First-principles data

Cd4MnSe2Te3 (Imm2) / BEEF-vdW (remark: not the ground state) / largest on-site spin moment 4.305 μ_B
ZrV2S4Se2 (P-3m1), (0001)-plane biaxial strain: -0.75% / HSE / largest on-site spin moment 1.280 μ_B
Ba2LaRuO6 (R-3), (0001)-plane biaxial strain: +1.5% / LDA (VWN) (remark: not the ground state) / largest on-site spin moment 1.672 μ_B [measured: unstrained Ba2LaRuO6 (P-1): ordered moment = 1.96 μB (powder, for Ru, neutron diffraction)]
BaMnSO (P2_1/m), +2% (010) biaxial strain, out-of-plane dimension fixed / AK13 / largest on-site spin moment 4.352 μ_B
Li3RhO4 (Cmmm), (010)-plane biaxial strain: +1% / TASK / largest on-site spin moment 1.084 μ_B
MnTe (Cmc2_1) / PBE0-1/3 / largest on-site spin moment 4.673 μ_B [measured: MnTe (P63/mmc): ordered moment = 4.62 μB (single crystal, for Mn, 2 K, single-crystal neutron diffraction)]
CrAlCl6 (R-3) / r²SCAN / largest on-site spin moment 2.826 μ_B
SrRuTeO6 (P312), uniaxial [0001] strain of -2.4%, laterally clamped / r²SCAN / largest on-site spin moment 1.296 μ_B / strain energy 2.803 meV atom⁻¹ / uniaxial stress σ (positive in tension) -2.682 GPa
MgMn4Se2Te3 (I-4m2) / r²SCAN / largest on-site spin moment 4.627 μ_B
TiNbMo2O6 (R3) / HSE / largest on-site spin moment 2.000 μ_B
MnHfF6 (Fm-3m) / AM05 / largest on-site spin moment 4.620 μ_B
Au2RuBr6 (R-3) / rVV10 / largest on-site spin moment 0.477 μ_B
Ag2MnInO4 (C2/m) / HISS / largest on-site spin moment 3.548 μ_B
O (P42/mnm), at 1.5 GPa / LDA / largest on-site spin moment 0.565 μ_B
RbCrF6 (R-3), (0001)-plane biaxial strain: -2.4% / LDA+U / largest on-site spin moment 1.067 μ_B / average of the two in-plane principal stresses (tension taken as positive) -2.236 GPa
NaOsO3 (R-3c) / r²SCAN / largest on-site spin moment 1.200 μ_B [measured: NaOsO3 (Pnma): ordered moment = 1 μB (for Os, by neutrons and x-rays)]
Cu3V2O8 (P-1) / r²SCAN / largest on-site spin moment 0.687 μ_B
Mg4CoNiO6 (C2/m) / BEEF-vdW / largest on-site spin moment 2.558 μ_B
MgMn6Se5Te2 (R3m) / r²SCAN (remark: not the ground state) / largest on-site spin moment 4.582 μ_B
Mg2NiN2 (Fmmm) / r2SCAN+rVV10 / largest on-site spin moment 1.171 μ_B
ordered MgMnSe0.5Te1.5 (P-4m2), fixed Mg2Zn2SeTe3 cell / LDA / largest on-site spin moment 4.716 μ_B
B2 ScCo / r2SCAN-L / largest on-site spin moment 0.725 μ_B
TiVBr6 (P-31m) / LDA / largest on-site spin moment 2.037 μ_B
GdGa3O6 (R3), uniaxial [0001] strain of +2.4%, laterally clamped / r²SCAN / largest on-site spin moment 6.902 μ_B / strain energy 4.848 meV atom⁻¹ / uniaxial stress σ (positive in tension) 5.904 GPa
VInO3 (R-3) / PBEsol+SOC / largest on-site spin moment 1.801 μ_B / largest single-atom μ_orb (magnitude) 0.052 μ_B
alpha-BiFeO3, (10-10)-plane biaxial strain: -2% / AM05 / largest on-site spin moment 3.611 μ_B [measured: unstrained BiFeO3 (rhombohedrally distorted perovskite, R3c): ordered moment = 4.11 μB (single crystal, for Fe)]
CdI2-type VI2, uniaxial strain ∥ [1-100]: -1.5% / r2SCAN+D3(BJ) / largest on-site spin moment 2.808 μ_B / strain energy 1.275 meV atom⁻¹ / uniaxial stress σ (positive in tension) -0.843 GPa
CaMgVI6 (P312) / LDA / largest on-site spin moment 2.629 μ_B
CuSnF6 (P-1) / AM05 (remark: doubtful) / largest on-site spin moment 0.727 μ_B
InCrO2 (R-3m) / HSE / largest on-site spin moment 2.636 μ_B
AgCuF6 (P312), +1.2% [11-20]/[1-100] shear strain / WC (remark: doubtful: a missing or small moment may come from starting with too little spin, or none) / largest on-site spin moment 0.000 μ_B
VWSe3Te (P3m1) / r2SCAN+rVV10 / largest on-site spin moment 1.058 μ_B